Calculated properties

Ti2PBr in P-6m2, (11-20) surface, 6.7 Å film
functional: PBE
E_vac − EF: 3.7 eV

(001) orthorhombic PtSi surface, slab thickness = 8.9 Å
functional: PBEsol
E_vac − EF: 4.8 eV
experimental value: PtSi (Pnma): work function 5.4 eV (300 K)

NbW2Si6 (niobium tungsten silicide) in C2/m, No. 12, (001) surface, slab thickness = 18.1 Å
functional: LDA
E_vac − EF: 4.3 eV

WTiO4 in I-4m2, (100) surface, 3.9 Å film
functional: WC
E_vac − EF: 3.9 eV

TiIrSi2 (titanium iridium silicide) in Pmc2_1, No. 26, (010) surface, slab thickness = 9.3 Å
functional: PBE
E_vac − EF: 4.7 eV

HfMoAs4 (hafnium molybdenum arsenide) in Cm, No. 8, (010) surface, slab thickness = 5.0 Å
functional: PBEsol
E_vac − EF: 4.3 eV

PtTe (platinum telluride) in R-3m, No. 166, (10-11) surface, slab thickness = 6.8 Å
functional: PBE
E_vac − EF: 4.2 eV

2H-TaS2 in P6_3/mmc, No. 194, nanosheet, N = 3 layers
functional: vdW-DF-cx
E_vac − EF: 6.1 eV
experimental value: TaS2 (P63/mmc): work function 5.6 eV

Rh-Co compound RhCo in R-3m, No. 166, (11-20) surface, slab thickness = 5.2 Å
functional: PBE
E_vac − EF: 4.5 eV

RuNiSi (ruthenium nickel silicide) in P-62m, No. 189, (10-10) surface, slab thickness = 11.5 Å
functional: r2SCAN
E_vac − EF: 4.9 eV

HfPt3S3Te5, nanosheet
functional: PBEsol
remark: doubtful
E_vac − EF: 4.4 eV

(001) ordered GaP0.5As0.5 surface in C2/m, No. 12, slab thickness = 20.0 Å
functional: PBE+D3(BJ)
E_vac − EF: 4.5 eV